First-principles data

Heusler FeCo2In (Fm-3m, No. 225)
functional: PET-OMat-S (machine-learned potential)
lowest optical phonon at the zone centre (negative if imaginary): 169.0 cm⁻¹

ScY2AlN4 (Cmmm)
functional: r2SCAN
lowest optical phonon at the zone centre (negative if imaginary): -215.2 cm⁻¹

ordered Hg0.5Zn0.5Se0.5Te0.5 (R3m, No. 160), +1.2% (0001) biaxial strain
functional: PBE
lowest optical phonon at the zone centre (negative if imaginary): 29.57 cm⁻¹

ceria (CeO2) (Fm-3m), +1% biaxial strain in the (001) plane, other dimensions held
functional: PBEsol
lowest optical phonon at the zone centre (negative if imaginary): 263.2 cm⁻¹
mean electronic relative permittivity: 7.909
long-wavelength refractive index (mean over directions): 2.812
experimental value: unstrained CeO2 (Fm-3m): electronic permittivity = 5.31 (single crystal, transmissivity and reflectivity), refractive index = 2.31 (at 589 nm)

ordered In0.5Al0.5P0.5Sb0.5 (Pmm2, No. 25)
functional: SevenNet-l3i5 (machine-learned potential)
lowest optical phonon at the zone centre (negative if imaginary): 77.40 cm⁻¹

Ga2NP (P3m1, No. 156), constrained to the Al2NP lattice
functional: PBE
lowest optical phonon at the zone centre (negative if imaginary): 86.20 cm⁻¹

ordered Ge1.5Si1.5N4 (P-6, No. 174), -1% (0001) biaxial strain
functional: PET-OMAD-S (machine-learned potential)
lowest optical phonon at the zone centre (negative if imaginary): 92.73 cm⁻¹

InBAs2 (P-4m2, No. 115), +4.5% (001) biaxial strain, out-of-plane dimension fixed
functional: PBE
lowest optical phonon at the zone centre (negative if imaginary): 82.41 cm⁻¹

AuAg2Cd (Fm-3m, No. 225)
functional: r2SCAN
lowest optical phonon at the zone centre (negative if imaginary): 93.54 cm⁻¹

TaNb2CN2 (P-6m2, No. 187)
functional: PET-OMAD-S (machine-learned potential)
lowest optical phonon at the zone centre (negative if imaginary): 122.4 cm⁻¹

SrCdF4 (P4/mmm, No. 123)
functional: PBEsol
lowest optical phonon at the zone centre (negative if imaginary): 109.9 cm⁻¹
mean electronic relative permittivity: 2.566
long-wavelength refractive index (mean over directions): 1.602
birefringence (extraordinary less ordinary index): -0.006

Na2LiScF6 (Fm-3m, No. 225)
functional: PET-MAD-S 1.6 (machine-learned potential)
lowest optical phonon at the zone centre (negative if imaginary): -132.9 cm⁻¹

WMoAgAl5 (P4/mmm, No. 123)
functional: EAM (force field)
lowest optical phonon at the zone centre (negative if imaginary): 70.21 cm⁻¹

TaSi (P63/mmc, No. 194), under 3 GPa
functional: LDA
lowest optical phonon at the zone centre (negative if imaginary): 64.18 cm⁻¹

B2NP (R3m), -2.4% biaxial strain in the (0001) plane, other dimensions held
functional: GFN1-xTB (tight binding)
lowest optical phonon at the zone centre (negative if imaginary): 278.2 cm⁻¹

AgLaO2 (R-3m)
functional: LDA
lowest optical phonon at the zone centre (negative if imaginary): 40.59 cm⁻¹
mean electronic relative permittivity: 6.019
long-wavelength refractive index (mean over directions): 2.454
birefringence (extraordinary less ordinary index): -0.144